Relaxed structures from a DFT study of Pt on Cd's site in CdS (P63mc)

They can include metastable forms and reference structures, such as a clean host or a free molecule. Learned potentials proposed many of the starting structures, and made any amorphous part.

A periodic cell (Cd23PtS24, net moment 2 μB), relaxed in DD-RSH-CAM:
48
Lattice="8.2872 0 -6.7361 -4.1436 7.1769 -6.7361 4.1436 7.1769 6.7361" pbc="T T T"
Cd 4.163 4.812 -10.113
S 4.122 4.772 -7.571
S 2.019 8.38 -7.562
S 6.209 8.313 -7.538
Cd 6.24 5.895 -6.74
Cd -2.105 6.026 -6.736
Cd 2.049 5.972 -6.73
Cd 4.125 9.551 -6.742
Pt 8.108 2.276 -6.544
S 4.165 2.37 -4.209
S 8.407 2.477 -4.17
S -2.031 5.987 -4.185
S 2.056 5.964 -4.183
S 6.229 5.984 -4.199
S 0.034 9.577 -4.209
S 4.156 9.598 -4.199
S 8.293 9.601 -4.231
S 6.258 13.22 -4.228
Cd 6.294 1.258 -3.372
Cd 4.154 4.774 -3.397
Cd 2.097 8.368 -3.381
Cd 6.235 8.387 -3.402
Cd 4.178 12.014 -3.41
Cd 2.049 1.235 -3.323
Cd 0.002 4.726 -3.32
Cd 8.317 4.862 -3.314
Cd -2.004 8.37 -3.334
S 10.436 8.41 -0.965
S 4.139 4.768 -0.854
S 6.234 8.373 -0.864
S 4.105 11.998 -0.866
S 1.849 1.285 -0.763
S -0.033 4.529 -0.764
S 8.29 4.799 -0.787
S 2.051 8.299 -0.839
S 0 11.95 -0.85
Cd 4.133 9.573 -0.097
Cd 4.042 2.377 -0.013
Cd 2.014 5.875 -0.029
Cd 6.186 5.991 0.003
Cd 10.385 6.027 -0.038
Cd 8.334 9.539 -0.03
Cd -0.004 9.554 -0.031
S 4.178 9.583 2.435
S 2.094 5.989 2.506
S 6.227 6.027 2.544
Cd 2.107 8.403 3.234
Cd 4.167 4.797 3.348

A periodic cell (Cd23PtS24, charge -1, net moment 1 μB), relaxed in DD-RSH-CAM with forces of up to 0.16 eV/Å left:
48
Lattice="8.2872 0 -6.7361 -4.1436 7.1769 -6.7361 4.1436 7.1769 6.7361" pbc="T T T"
Cd 4.179 4.788 -10.086
S 1.973 8.383 -7.642
S 4.131 4.77 -7.549
S 6.206 8.335 -7.499
Cd 6.29 5.896 -6.761
Cd 2.049 6.001 -6.78
Cd 4.067 9.541 -6.808
Cd -2.132 6.038 -6.742
Cd 6.247 13.145 -6.745
Pt 7.925 1.858 -6.218
S 4.144 2.342 -4.187
S -2.034 5.961 -4.193
S 2.105 5.978 -4.231
S 6.234 5.976 -4.198
S 0.06 9.551 -4.229
S 4.168 9.589 -4.245
S 8.33 9.573 -4.202
S 6.242 13.135 -4.201
S 8.506 2.45 -4.069
Cd 6.351 1.232 -3.524
Cd 4.169 4.752 -3.39
Cd 8.347 4.87 -3.362
Cd 2.13 8.362 -3.389
Cd 6.239 8.381 -3.413
Cd 4.138 11.984 -3.397
Cd 0.042 4.805 -3.276
Cd -1.938 8.309 -3.287
Cd 2.022 1.221 -3.229
S 10.378 8.317 -0.909
S 2.088 8.353 -0.852
S 6.224 8.376 -0.872
S -0.001 11.91 -0.864
S 4.093 11.998 -0.86
S -0.004 4.654 -0.801
S 4.13 4.761 -0.845
S 8.272 4.79 -0.817
S 1.746 1.267 -0.691
Cd 1.99 5.92 -0.061
Cd 4.156 9.591 -0.054
Cd 3.971 2.338 -0.044
Cd 6.184 5.987 -0.007
Cd 0.013 9.537 -0.002
Cd 8.334 9.53 -0.01
S 2.124 6.029 2.495
S 6.212 6.027 2.543
S 4.209 9.628 2.468
Cd 4.152 4.768 3.33
Cd 2.175 8.425 3.313

A periodic cell (Cd23PtS24, charge -2), relaxed in DD-RSH-CAM:
48
Lattice="8.2872 0 -6.7361 -4.1436 7.1769 -6.7361 4.1436 7.1769 6.7361" pbc="T T T"
Cd 4.197 4.777 -10.066
S 2.047 8.383 -7.723
S 6.243 8.318 -7.55
S 4.149 4.803 -7.531
Cd 4.117 9.547 -6.876
Cd 6.34 5.876 -6.76
Cd 2.05 6.03 -6.819
Cd -2.104 6.089 -6.762
Cd 4.179 2.412 -6.66
Cd 6.333 13.236 -6.635
Pt 7.471 1.853 -6
S 2.098 5.978 -4.259
S 4.168 9.539 -4.284
S 0.082 9.561 -4.261
S -2.021 5.938 -4.207
S 6.248 5.989 -4.197
S 8.336 9.573 -4.225
S 4.028 2.392 -4.137
S 8.494 2.475 -4.064
S 6.205 13.036 -4.114
Cd 6.264 1.221 -3.662
Cd 4.168 4.786 -3.377
Cd -1.965 8.328 -3.377
Cd 2.122 8.353 -3.401
Cd 6.254 8.391 -3.401
Cd 4.093 11.907 -3.377
Cd 0.055 4.79 -3.279
Cd 8.352 4.846 -3.345
Cd 2.024 1.174 -3.195
S 2.091 8.348 -0.863
S 10.224 8.32 -0.916
S 6.223 8.397 -0.86
S 0.018 11.936 -0.86
S 0.038 4.628 -0.809
S 4.171 4.784 -0.833
S 8.354 4.815 -0.788
S 4.102 11.967 -0.838
S 1.894 1.283 -0.727
Cd 4.067 2.32 -0.112
Cd 2.013 5.905 -0.058
Cd 6.249 5.995 -0.028
Cd 0.014 9.553 -0.028
Cd 4.148 9.57 -0.029
S 2.124 6.037 2.493
S 6.213 5.998 2.522
S 4.205 9.607 2.486
Cd 4.141 4.765 3.325
Cd 2.174 8.427 3.341

A periodic cell (Cd23PtS24, charge +2), relaxed in DD-RSH-CAM:
48
Lattice="8.2872 0 -6.7361 -4.1436 7.1769 -6.7361 4.1436 7.1769 6.7361" pbc="T T T"
S 6.141 8.413 -7.664
S 4.105 4.759 -7.551
S 2.057 8.37 -7.648
Cd 6.304 13.057 -6.766
Cd 4.256 2.408 -6.687
Cd 2.036 5.981 -6.705
Cd 6.012 6.11 -6.667
Cd 8.264 9.447 -6.702
Cd 4.093 9.619 -6.737
S 8.271 2.579 -4.605
S -0.017 9.546 -4.284
S 6.248 13.165 -4.25
S 4.14 2.397 -4.159
S 2.007 5.994 -4.157
S 6.115 6.067 -4.16
S 8.32 9.536 -4.151
S 4.127 9.595 -4.21
S -2.084 5.971 -4.136
Cd 8.242 4.956 -3.458
Cd -2.076 8.394 -3.464
Cd 6.213 1.181 -3.446
Cd 4.082 4.809 -3.354
Cd 2.06 8.393 -3.365
Cd 0.038 11.908 -3.381
Cd 4.157 11.991 -3.4
Cd 6.192 8.447 -3.307
Cd 8.269 11.936 -3.35
Cd -0.017 4.807 -3.245
S 8.322 4.82 -0.926
S 0.016 11.812 -0.852
S 4.152 11.952 -0.864
S 1.807 1.017 -0.788
S 4.096 4.718 -0.823
S 2.091 8.325 -0.817
S 6.332 8.359 -0.779
S 10.768 8.453 -0.735
S -0.134 4.725 -0.546
Cd 4.078 2.309 -0.075
Pt 0.177 2.494 -0.135
Cd 4.203 9.556 -0.054
Cd 6.206 5.927 -0.05
Cd 2.143 5.99 0.1
Cd 2.051 12.916 0.088
S 6.213 5.955 2.495
S 4.193 9.66 2.516
S 2.127 6.029 2.619
Cd 6.184 8.332 3.252
Cd 2.176 8.44 3.32

A periodic cell (Cd23PtS24), relaxed in DD-RSH-CAM with forces of up to 0.12 eV/Å left:
48
Lattice="8.2872 0 -6.7361 -4.1436 7.1769 -6.7361 4.1436 7.1769 6.7361" pbc="T T T"
Cd 4.127 4.822 -10.107
S 4.052 4.784 -7.565
S 2.039 8.399 -7.625
S 6.17 8.359 -7.581
Cd 4.234 2.381 -6.762
Cd 2.003 6.01 -6.703
Cd 6.101 5.99 -6.707
Cd 4.103 9.611 -6.747
Pt 8.038 2.271 -6.509
S 8.561 2.568 -4.281
S 6.28 13.277 -4.289
S 4.184 2.348 -4.198
S -2.03 5.94 -4.155
S 6.174 5.991 -4.166
S 0.096 9.56 -4.225
S 4.175 9.611 -4.207
S 8.293 9.612 -4.245
S 2.006 5.961 -4.144
Cd 6.406 1.333 -3.457
Cd 4.104 4.75 -3.381
Cd -1.939 8.343 -3.381
Cd 6.243 8.397 -3.391
Cd 4.213 12.046 -3.448
Cd 8.3 4.916 -3.329
Cd 2.144 8.366 -3.336
Cd 2.079 1.177 -3.228
Cd -0.03 4.696 -3.197
S 10.517 8.514 -1.058
S 6.287 8.346 -0.859
S -0.009 11.924 -0.872
S 4.14 11.94 -0.897
S 4.063 4.72 -0.831
S 8.299 4.857 -0.802
S 2.066 8.275 -0.794
S 1.818 1.127 -0.664
S -0.22 4.535 -0.628
Cd 10.428 6.108 -0.109
Cd 4.193 9.535 -0.079
Cd 4.006 2.297 -0.029
Cd 1.925 5.821 -0.007
Cd 6.138 5.958 -0.015
Cd -0.019 9.54 -0.046
Cd 2.076 13.061 0.025
S 2.105 6.007 2.518
S 6.232 6.011 2.525
S 4.264 9.596 2.465
Cd 2.147 8.444 3.13
Cd 4.176 4.779 3.328

A periodic cell (Cd23PtS24), relaxed in DD-RSH-CAM:
48
Lattice="8.2872 0 -6.7361 -4.1436 7.1769 -6.7361 4.1436 7.1769 6.7361" pbc="T T T"
Cd 4.135 4.82 -10.112
S 4.082 4.775 -7.569
S 6.193 8.325 -7.561
S 2.03 8.391 -7.592
Cd 6.178 5.925 -6.732
Cd 2.022 5.994 -6.709
Cd 4.121 9.582 -6.749
Pt 8.005 2.227 -6.477
S 6.267 13.255 -4.268
S 4.185 2.356 -4.2
S 8.494 2.517 -4.206
S -2.03 5.954 -4.177
S 2.029 5.968 -4.16
S 6.193 5.983 -4.19
S 0.076 9.559 -4.213
S 4.174 9.611 -4.205
S 8.292 9.61 -4.245
Cd 6.364 1.299 -3.408
Cd 4.119 4.757 -3.384
Cd -1.959 8.341 -3.36
Cd 6.243 8.391 -3.402
Cd 4.201 12.038 -3.43
Cd 2.076 1.204 -3.266
Cd 8.306 4.897 -3.336
Cd 2.138 8.366 -3.345
Cd -0.013 4.715 -3.248
S 10.448 8.451 -1.025
S 6.253 8.361 -0.865
S -0.008 11.941 -0.863
S 4.113 11.986 -0.88
S 4.105 4.746 -0.839
S 8.292 4.822 -0.805
S 2.066 8.29 -0.805
S 1.822 1.242 -0.711
S -0.103 4.516 -0.701
Cd 10.399 6.068 -0.087
Cd 4.167 9.567 -0.087
Cd 4.03 2.339 -0.019
Cd 1.969 5.847 -0.018
Cd 6.163 5.974 -0.01
Cd -0.015 9.545 -0.047
Cd 8.344 9.547 -0.023
Cd 2.044 13.155 0.008
S 4.24 9.596 2.449
S 2.106 6.002 2.512
S 6.231 6.021 2.534
Cd 2.136 8.436 3.161
Cd 4.175 4.78 3.336

A periodic cell (Cd23PtS24, charge +1, net moment 1 μB), relaxed in DD-RSH-CAM:
48
Lattice="8.2872 0 -6.7361 -4.1436 7.1769 -6.7361 4.1436 7.1769 6.7361" pbc="T T T"
S 2.061 8.388 -7.655
S 4.043 4.773 -7.567
S 6.144 8.405 -7.645
Cd -0.059 9.492 -6.771
Cd 4.23 2.407 -6.71
Cd 1.999 6.002 -6.711
Cd 5.986 6.085 -6.69
Cd 8.251 9.503 -6.739
Cd 4.103 9.631 -6.738
S 8.408 2.479 -4.54
S 6.233 13.2 -4.272
S 4.146 2.368 -4.166
S 2.005 5.973 -4.16
S 6.15 5.999 -4.173
S 0.031 9.547 -4.241
S 4.148 9.579 -4.207
S 8.296 9.555 -4.195
S -2.079 5.938 -4.136
Cd 6.305 1.241 -3.48
Cd -2.048 8.37 -3.454
Cd 4.09 4.777 -3.364
Cd 8.265 4.826 -3.439
Cd 0.021 11.929 -3.393
Cd 4.168 11.989 -3.408
Cd 8.242 11.952 -3.369
Cd -0.029 4.757 -3.253
Cd 2.092 8.372 -3.344
Cd 6.214 8.392 -3.343
S 8.306 4.843 -0.893
S -0.023 11.884 -0.858
S 4.143 11.909 -0.864
S 4.056 4.727 -0.819
S 2.069 8.314 -0.8
S 6.307 8.348 -0.81
S 10.654 8.562 -0.834
S 1.897 1.001 -0.693
S -0.243 4.711 -0.636
Pt 0.201 2.496 -0.178
Cd 10.421 6.041 -0.076
Cd 2.001 5.926 0.049
Cd 6.168 5.934 -0.033
Cd 4.195 9.516 -0.017
Cd 2.058 12.919 0.085
S 6.216 5.967 2.513
S 4.208 9.593 2.539
S 2.09 6.005 2.577
Cd 2.126 8.42 3.312
Cd 6.21 8.321 3.409
